Calculated properties

Within DFT (PBE), a neutral missing zinc atom (v_Zn) in ZnO (space group Immm) (32-atom supercell at -1% (110) epitaxial strain) is found to have a calculated max. energy gap near EF of 0.908 eV and a calculated occupied-unoccupied gap of 0.000 eV. Experimentally, undoped ZnO (phase not stated) has a band gap of 3.37 eV (intrinsic ZnO).
A neutral Te-on-Ga antisite in a sheet of GaTe (36-atom cell) was studied in r2SCAN meta-GGA, where its calculated max. energy gap near EF equals 0.623 eV and its calculated occupied-unoccupied gap equals 0.000 eV.
A neutral tin-on-silicon antisite (Sn_Si) (site 1 of 2) in Sn₃GeSi₂N₈ (space group Pm) (supercell of 28 atoms) was studied in r2SCAN meta-GGA (remark: doubtful), where its calculated max. energy gap near EF equals 1.388 eV.
A neutral missing oxygen atom (v_O) (site 2 of 2) in GaAl₃O₆ (space group R3) (supercell of 40 atoms) was studied in DFT (PBEsol), where its calculated max. energy gap near EF equals 2.959 eV and its calculated occupied-unoccupied gap equals 2.959 eV. As measured, GaAl3O6 (alloy, R-3c) has a band gap of 7.88 eV (film, XPS energy-loss onset).
Within HSE06@PBE, a neutral missing sulfur atom (v_S) in orthorhombic InS (supercell of 32 atoms) (remark: doubtful) is found to have a calculated max. energy gap near EF of 0.980 eV and a calculated occupied-unoccupied gap of 0.980 eV. As measured, undoped InS (β, orthorhombic, Pnnm) has a band gap of 2.07 eV (indirect).
Within HSE06@PBE, In₃Al₂GaN₆ (space group P31m) is found to have a calculated max. energy gap near EF of 1.864 eV and a calculated occupied-unoccupied gap of 1.864 eV.
Within HSE06@PBE, cadmium substituting for zinc (Cd_Zn) (next to 4 S) in Zn₂SSe (space group P4̄m2) (substituted fraction x = 1/16) is found to have a calculated max. energy gap near EF of 2.574 eV and a calculated occupied-unoccupied gap of 2.574 eV.
Within HSEsol, antimony substituting for mercury (Sb_Hg) (site 2 of 3) in HgZnS₂ (space group P3m1) (substituted fraction x = 1/9) is found to have a calculated max. energy gap near EF of 0.903 eV and a calculated occupied-unoccupied gap of 0.000 eV.
Within r2SCAN meta-GGA, Ba₄Zr₃SnO₁₂ (space group P4/mmm) is found to have a calculated max. energy gap near EF of 3.457 eV and a calculated occupied-unoccupied gap of 3.457 eV.
Within DFT (PBEsol), a neutral sulfur-on-molybdenum antisite (S_Mo) in Rb₄MoS₄ (space group P4̄3m) (supercell of 36 atoms) is found to have a calculated max. energy gap near EF of 0.543 eV and a calculated occupied-unoccupied gap of 0.000 eV.
Lead substituting for germanium (Pb_Ge) (site 2 of 3) in SiGe (space group P3̄m1) (x_Pb = 4.17%) was studied in PBE0, where its calculated max. energy gap near EF equals 1.371 eV and its calculated occupied-unoccupied gap equals 1.371 eV. Experiment gives Si0.5Ge0.5 (alloy, amorphous) an optical gap of 1.45 eV (film, hydrogenated a-Si,Ge:H, about 50 at.% Ge, glow discharge, Tauc plot).
Within HSE06@PBE, gallium substituting for aluminum (Ga_Al) (site 4 of 4) in Al₄As₃Sb (space group Cm) (1 in every 16, with +1.2% equibiaxial strain parallel to (101̄0) in the ordered crystal's frame) is found to have a calculated max. energy gap near EF of 0.931 eV and a calculated occupied-unoccupied gap of 0.931 eV.